{"formula": "LiYPdSn", "sg": "F-43m", "xc": "GGA-PBEsol", "elastic stiffness coefficient c44 [GPa]": 69.30, "ν (Hill average)": 0.262, "vL (polycrystal) [km s⁻¹]": 4.733, "polycrystalline shear wave velocity [km s⁻¹]": 2.689, "Debye temperature ΘD from the average sound velocity [K]": 337.3}
{"formula": "Zr2PtS4Se2", "sg": "P3m1", "xc": "HSE06+D3(BJ)", "calculated energy band gap [eV]": 0.58}
{"formula": "MgPb3SnS5", "sg": "R3m", "case": "-2.4% uniaxial strain along [0001]", "xc": "TASK", "calculated energy band gap [eV]": 1.15}
{"formula": "Sn3Si4Ge7", "sg": "R3m", "xc": "GGA-PBEsol", "density of states N(E) averaged over approximately EF ± 0.4 eV [states/eV per atom]": 0.104, "arithmetic mean of the Voigt and Reuss shear moduli [GPa]": 40.17, "Young's modulus (Voigt–Reuss–Hill average) [GPa]": 99.82, "elastic stiffness coefficient c11 [GPa]": 120.8, "elastic stiffness coefficient c12 [GPa]": 39.84, "elastic stiffness coefficient c13 [GPa]": 30.67}
{"formula": "Ti6Cd2Cu", "sg": "Fmmm", "xc": "DFT-LDA", "density of states N(E) averaged over approximately EF ± 0.2 eV [states/eV per atom]": 0.846}
{"formula": "ordered CdS0.6Te0.4", "sg": "I-4m2", "case": "-0.75% uniaxial strain along [001]", "xc": "HSE06 hybrid DFT", "volume [Å³ per atom]": 29.1}
{"formula": "silica", "sg": "C2", "lab value": "SiO2 (P42/mnm): optical gap 8.75 eV (single crystal, 290 K, optical absorption threshold)", "xc": "HSE06 hybrid DFT", "calculated minimum direct band gap [eV]": 7.592}
{"formula": "In4PAsSb2", "sg": "Pmm2", "case": "-0.5% biaxial strain in the (001) plane", "xc": "GGA-PBEsol", "remark": "without LO-TO splitting", "highest optical phonon frequency at Γ [cm-1]": 281}
{"formula": "NbV2MoB4", "sg": "Amm2", "xc": "r2SCAN+D3(BJ)", "density of states N(E) averaged over approximately EF ± 0.2 eV [states/eV per atom]": 0.360}
{"formula": "ScInSSe", "sg": "R3m", "xc": "PET-OMat-S (machine-learned potential)", "elastic stiffness coefficient c44 [GPa]": 12.06, "ν (Hill average)": 0.271, "vL (polycrystal) [km s⁻¹]": 3.604, "polycrystalline shear wave velocity [km s⁻¹]": 2.019, "Debye temperature ΘD from the average sound velocity [K]": 230.3}
{"formula": "ordered Mg0.2Zn0.2Cd0.6Te", "sg": "P1", "xc": "GGA-PBEsol", "incompressibility [GPa]": 42}
{"formula": "PdPt5", "sg": "C2/m", "xc": "r2SCAN+SOC", "remark": "doubtful: it includes the strain energy of another functional's geometry", "ΔEf [eV/atom]": -0.02}
{"formula": "InGa5Sb6", "sg": "R3", "case": "+2% biaxial strain in the (0001) plane, other dimensions held", "xc": "HSE06 hybrid DFT", "calculated energy band gap [eV]": 0.29}
{"formula": "ZrPdSn", "sg": "P63mc", "lab value": "ZrPdSn (F-43m): volume 21.05 Å³/atom (diffraction)", "xc": "r2SCAN+rVV10", "volume [Å³ per atom]": 20.1}
{"formula": "Cu2Ni4Sn3Sb3", "sg": "R32", "xc": "TPSS", "remark": "doubtful: it includes the strain energy of another functional's geometry", "ΔEf [eV/atom]": -0.19}
{"formula": "K4Pd2S3O3", "sg": "Cm", "xc": "r2SCAN+rVV10", "remark": "doubtful", "conduction-band effective mass [m_0]": 2.99}